DFT results

1. FrAg2CuTe2 [#12]: HSE calculated lowest direct band-gap energy E_dir 2.933 eV, arithmetic mean of the Voigt and Reuss shear moduli 4.76 GPa, E_VRH 12.19 GPa, VRH Poisson's ratio 0.281, longitudinal sound velocity vl (polycrystalline) 1.744 km/s, polycrystalline shear wave velocity 0.962 km/s
2. C3H9IGe [#11]: HSE06+D3(BJ) calculated lowest direct band-gap energy E_dir 5.154 eV
3. In7GaSe4S4 [#156], +3% biaxial strain in (0001), no Poisson relaxation: evGW0@r2SCAN calculated lowest direct band-gap energy E_dir 1.129 eV
4. Zn6S3SeTe2 [#8]: HSE calculated lowest direct band-gap energy E_dir 1.709 eV
5. La2Sc3LuO9 [#156], keeping the La2Y3LuO9 lattice: HSEsol calculated lowest direct band-gap energy E_dir 4.861 eV
6. BaCa2InO4F [#140]: DD-r2SCANH calculated lowest direct band-gap energy E_dir 6.030 eV
7. LaZrNO2 [#51], keeping the LaTiNO2 lattice: r²SCAN calculated lowest direct band-gap energy E_dir 1.720 eV [expt.: unstrained LaZrNO2 (Pnma): band gap = 2.8 eV]
8. Be2Hg3S4Se [#44]: MS-PBEl calculated lowest direct band-gap energy E_dir 0.713 eV
9. Rb2AgRhF6 [#225]: AM05 calculated lowest direct band-gap energy E_dir 1.167 eV
10. PbGeGa2F10 [C2]: DSH calculated lowest direct band-gap energy E_dir 7.381 eV
11. MgZn2O3 [#164]: DFT-LDA calculated lowest direct band-gap energy E_dir 1.598 eV [expt.: MgZn2O3 (alloy, P63mc): band gap = 3.99 eV (film, optical transmission)]
12. KRhSe2 [R-3m], +2% uniaxial strain along [0001]: r²SCAN calculated lowest direct band-gap energy E_dir 1.229 eV
13. Cd2Hg2STe3 [P3m1], +1% biaxial strain in the (0001) plane, other dimensions held: HSE calculated lowest direct band-gap energy E_dir 0.254 eV, E_strained − E_unstrained 1.925 meV/atom, average in-plane normal stress (+ tensile, − compressive) 0.917 GPa
14. Ni2In-type strontium difluoride, under 6 GPa pressure: HSE calculated lowest direct band-gap energy E_dir 8.635 eV, median ħω of optical transitions 17.13 eV
15. Ba2SrI6 [#189], +0.8% [11-20] uniaxial strain: DD-RSH-CAM calculated lowest direct band-gap energy E_dir 4.455 eV
16. Hf3PtS2Se6 [P2/m], +1% uniaxial strain along [010]: HSE06+D3 calculated lowest direct band-gap energy E_dir 0.964 eV, E_strained − E_unstrained 0.946 meV/atom, uniaxial stress (tension positive) 1.312 GPa
17. Ag2SnSiTe4 [#1], +4.5% [010] uniaxial strain: HSE calculated lowest direct band-gap energy E_dir 0.674 eV
18. InSbF6 [R-3], on the lattice of InAsF6: GGA-PBEsol (remark: doubtful: two programs disagree under PBEsol) calculated lowest direct band-gap energy E_dir 3.038 eV
19. Zn2Al2Te5 [#164]: HSE06+D3(BJ) (remark: doubtful) calculated lowest direct band-gap energy E_dir 0.513 eV
20. CaY2ZrO6 [R3]: r²SCAN calculated lowest direct band-gap energy E_dir 5.296 eV
21. C15H10O2 [#2]: r2SCAN0 calculated lowest direct band-gap energy E_dir 3.250 eV
22. LiZn2AlSe4 [I-4], on the lattice of LiCd2AlSe4: rSCAN calculated lowest direct band-gap energy E_dir 1.992 eV
23. lithium scandium oxide (LiScO2) [#166]: evGW@r2SCAN calculated lowest direct band-gap energy E_dir 6.394 eV
24. KNaPH [P3m1], -1.5% uniaxial strain along [11-20]: HSE calculated lowest direct band-gap energy E_dir 2.155 eV, direction-averaged hole mass mh (harmonic mean) 0.974 m0, E_strained − E_unstrained 0.683 meV/atom, uniaxial stress (tension positive) -0.573 GPa